{"compound": "triclinic copper tungstate", "space_group": "#2", "method": "OFR2", "remark": "not the ground state", "highest spin moment of any atom [μB]": 0.631, "expt.": "ordered moment 0.67 μB (for Cu)"}
{"compound": "orthorhombic VAgK2Se4(100)", "space_group": "#70", "system": "7.3 Å slab", "method": "r2SCAN+D3(BJ)-ATM", "highest spin moment of any atom [μB]": 2.111}
{"compound": "rhombohedral barium manganite (BaMnO3)", "space_group": "#160", "method": "DFT (PBEsol)", "highest spin moment of any atom [μB]": 2.349, "expt.": "BaMnO3 (P63/mmc): ordered moment 1.31 μB (for Mn, 1.7 K, neutron powder diffraction)"}
{"compound": "tetragonal CaSrGe", "space_group": "#129", "system": "Y on the Ca site, substitution level 1/8", "method": "mTASK", "highest spin moment of any atom [μB]": 0.283}
{"compound": "ScVAu4", "space_group": "P4/mmm", "system": "Zn substituting for Au (next to 5 Au, 4 Sc and 1 V), 1 in 16", "method": "HSE06 hybrid DFT", "highest spin moment of any atom [μB]": 2.470}
{"compound": "tetragonal InPd2Np2", "space_group": "#127", "system": "Ga on the In site, substitution level 1/6", "method": "r2SCAN meta-GGA", "remark": "not the ground state", "highest spin moment of any atom [μB]": 3.815}
{"compound": "AgTl2CrCl6", "space_group": "C2/m", "system": "(010) surface, 13.8 Å film", "method": "HSE06 hybrid DFT", "highest spin moment of any atom [μB]": 2.852}
{"compound": "Ni2VPO7", "space_group": "Cm", "method": "TASK", "highest spin moment of any atom [μB]": 1.728}